Simulation summary

[r2SCAN+rVV10] MnGeTe3 (space group R-3), FM ordering: net magnetic moment = 0.76 μB per atom
[GGA-PBEsol] MnFe14Co (space group Cmmm), uniaxial strain ε = +0.5% along [100]: net magnetic moment = 2.06 μB per atom
[r²SCAN] CaMn2P2 (space group I4/mmm), FM ordering: net magnetic moment = 1.04 μB per atom
[r²SCAN] FePd4Zn (space group P4/mmm), +1.2% shear strain between [110] and [001] (remark: not the ground state): net magnetic moment = 0.00 μB per atom
[r²SCAN] LaMn2Si2N (space group Cmmm), +0.5% uniaxial strain along [100]: net magnetic moment = 0.00 μB per atom
[HSE] ZrPt5Co2 (space group I4/mmm), (110)-layered antiferromagnetic order: net magnetic moment = 0.00 μB per atom
[GGA-PBEsol] VMn2GaO6 (space group R3), +1.6% biaxial strain in the (0001) plane, other dimensions held: net magnetic moment = 1.00 μB per atom
[r²SCAN] InNi4 (space group Immm), in the unit cell of PtNi4: net magnetic moment = 0.36 μB per atom
[OFR2] Cu2SnO4 (space group C2/m): net magnetic moment = 0.29 μB per atom
[LDA] MgFeIr2 (space group Fm-3m): net magnetic moment = 1.00 μB per atom
[PBEsol+SOC] HoSeH (space group P-6m2) (remark: not the ground state): net magnetic moment = 1.27 μB per atom
[HSEsol] Rb2MnI6 (space group Fm-3m): net magnetic moment = 0.33 μB per atom
[AM05] WMo2Co2 (space group I4mm): net magnetic moment = 0.34 μB per atom
[HSE12s] UCuP2 (space group I4/mmm), (001) biaxial strain, ε∥ = +4.5%, ε⊥ = 0: net magnetic moment = 0.51 μB per atom [experiment: UCuP2 (I4/mmm): net moment = 0.245 μB/atom (by magnetic measurements, on a single crystal)]
[HSE] BaCaMn4As4 (space group Pm) (remark: not the ground state): net magnetic moment = 1.66 μB per atom
[GGA-PBEsol] CrWO3 (space group R-3c): net magnetic moment = 0.78 μB per atom
[GGA-PBEsol] Fe2RuNi2Cu (space group C2), spins parallel: net magnetic moment = 0.77 μB per atom
[TM] YCr2Si2 (space group I4/mmm), +2% biaxial strain in the (001) plane, other dimensions held: net magnetic moment = 0.00 μB per atom
[GGA-PBEsol] CrCu3 (space group Pmmn), +1% biaxial strain in the (001) plane: net magnetic moment = 0.00 μB per atom
[LDA] Mn2CoAuSb2 (space group P-4m2): net magnetic moment = 1.33 μB per atom
[HSE12s] MgV5O12 (space group C2), +2% uniaxial strain along [100], other dimensions held: net magnetic moment = 0.17 μB per atom
[GGA-PBEsol] Mn4Co3Ni (space group I4/mmm): net magnetic moment = 2.11 μB per atom
[GGA-PBEsol] MoRu6Co3 (space group P3m1), (10-10) biaxial strain, ε∥ = +3%, ε⊥ = 0: net magnetic moment = 0.44 μB per atom
[LDA (VWN)] CrMn2Ir (space group Fm-3m) (remark: doubtful): net magnetic moment = 1.22 μB per atom